Calculated properties

| Formula | Symmetry | System | Functional | Result | experiment |
|---|---|---|---|---|---|
| InAl2As3 (indium aluminum arsenide) | P3m1, no. 156 | Ge substituting for As (Ge_As) (site 2 of 6), 1 in 24 | HSE06 | calculated widest gap near the Fermi level 1.506 eV; calculated gap between filled and empty levels 0.000 eV | - |
| tetradymite-type Bi2Se2Te | - | - | PBEsol+D3(BJ) | calculated widest gap near the Fermi level 0.675 eV; calculated gap between filled and empty levels 0.675 eV | Bi2Se2Te (alloy, R-3m): band gap = 0.25 eV (ARPES at 10-80 K) |
| Ba2CdTeO6 | R-3 | - | r2SCAN+D3(BJ) | calculated widest gap near the Fermi level 2.017 eV; calculated gap between filled and empty levels 2.017 eV | Ba2CdTeO6 (I4/m): band gap = 3.3 eV (powder, diffuse reflectance) |
| eulytite (bismuth orthosilicate) | - | Cu substituting for Bi (Cu_Bi), 1 in 8 | HSE06 | calculated widest gap near the Fermi level 4.180 eV; calculated gap between filled and empty levels 1.061 eV; net spin moment of the cell 2 μB; largest spin moment on one atom 0.979 μB | undoped Bi4Si3O12 (I-43d): optical gap = 4.35 eV (single crystal, transmission cut-off wavelength) |